DFT results

rhombohedral Ti₃N₄ (titanium(IV) nitride) in R3̄m, no. 166 was studied in r²SCAN+SOC, where its energy of formation equals -1.5 eV/atom.
monoclinic Ta₂SiGe in P2/m, no. 10 was studied in HSE06, where its energy of formation equals -0.2 eV/atom.
Within PET-OMat-S (machine-learned potential), tetragonal B₇N₄P₃ in I4̄m2, no. 119 is found to have an energy of formation of -0.5 eV/atom.
Within optB88-vdW, tetragonal SrTi₂C₂ in I4/mmm, no. 139 is found to have an energy of formation of -0.3 eV/atom.
Within optB88-vdW, rhombohedral Y₃Sc₂Ga₂N₇ in R3̄m, no. 166 (remark: doubtful: it includes the strain energy of another functional's geometry) is found to have an energy of formation of -1.4 eV/atom.
rhombohedral Ba₃WO₆ (tribarium tungstate) in R3̄, no. 148 was studied in r2SCAN, where its energy of formation equals -2.9 eV/atom.
monoclinic KRbCdZn₂Se₄ in Cm, no. 8 was studied in AM05 (remark: doubtful: it includes the strain energy of another functional's geometry), where its energy of formation equals -0.8 eV/atom.
rhombohedral In₃S₂ in R3̄m, no. 166 was studied in r2SCAN, where its energy of formation equals -0.5 eV/atom.
Within HSE06, hexagonal Sr₂CoAuP₂ in P6̄m2, no. 187 (remark: doubtful) is found to have an energy of formation of -0.8 eV/atom.
MgCd2Zn3Se6 in Pmm2 was studied in PBEsol, where its energy of formation equals -0.7 eV/atom.
Within MACE-MPA-0 (machine-learned potential), Ca4Ir3RhAg2 in Cm is found to have an energy of formation of -0.3 eV/atom.
cubic Ca₂CdTeO₆ in Fm3̄m, no. 225 was studied in PBEsol, where its energy of formation equals -1.9 eV/atom.
Within PBEsol+D3(BJ), Ca2MgO3 in P-3m1 is found to have an energy of formation of -3.2 eV/atom.
Cs2NaAsBr2Cl4 in I4/mmm was studied in MS-B86bl, where its energy of formation equals -1.4 eV/atom.
orthorhombic PbZnSnTe₃ in Imm2, no. 44 was studied in r2SCAN, where its energy of formation equals -0.3 eV/atom.
Within rVV10, monoclinic TiMoReS₆ in Cm, no. 8 is found to have an energy of formation of -1.0 eV/atom.
monoclinic Sr₅N₂S₂ in C2/m, no. 12 was studied in PBEsol, where its energy of formation equals -1.3 eV/atom.
Within SCAN+rVV10, rhombohedral AuCoS₂ in R3̄m, no. 166 is found to have an energy of formation of -0.5 eV/atom.
monoclinic AuBi₃O₆ in P2/m, no. 10 was studied in r²SCAN-L, where its energy of formation equals -1.1 eV/atom.
Within PBEsol, monoclinic SrSnS₂ in Pm, no. 6 is found to have an energy of formation of -1.4 eV/atom.
Within PBEsol, monoclinic Au₃AlRh₂S₆ in C2/m, no. 12 is found to have an energy of formation of -0.6 eV/atom.
Within r2SCAN, orthorhombic ScGaAl in Pmma, no. 51 is found to have an energy of formation of -0.6 eV/atom.
Within rMS-RPBEl, RbBaSrO6Cl in R3m (remark: doubtful: it includes the strain energy of another functional's geometry) is found to have an energy of formation of -0.9 eV/atom.
tetragonal RbLiCaSe₂ in I4̄m2, no. 119 was studied in PET-OMAD-S (machine-learned potential), where its energy of formation equals -1.4 eV/atom.
AlB2-type MnB2 in P6/mmm was studied in RPA@PBEsol (remark: doubtful: it includes the strain energy of another functional's geometry), where its energy of formation equals -0.3 eV/atom. Experiment gives it a formation enthalpy of -63.3 kJ/mol (298 K, solution calorimetry).
trigonal CaYCu₂Ge₂ in P3̄m1, no. 164 was studied in SG4, where its energy of formation equals -0.6 eV/atom.
tetragonal KLi₄CuO₂Se in P4/mmm, no. 123 was studied in PBEsol, where its energy of formation equals -1.2 eV/atom.
Within PBEsol, Sr4SnAs in Cmcm is found to have an energy of formation of -0.7 eV/atom.
Within LDA, orthorhombic SrCaNb₂B₈ in Immm, no. 71 (remark: doubtful: it includes the strain energy of another functional's geometry) is found to have an energy of formation of -0.5 eV/atom.
Within r2SCAN, tetragonal LaBiO₂I₂ in P4mm, no. 99 is found to have an energy of formation of -2.2 eV/atom.
orthorhombic BaCa₃S₄ in Cmmm, no. 65 was studied in r²SCAN+rVV10, where its energy of formation equals -2.5 eV/atom.
Within PBEsol, orthorhombic In₄GaP₄Sb in Imm2, no. 44 is found to have an energy of formation of -0.2 eV/atom.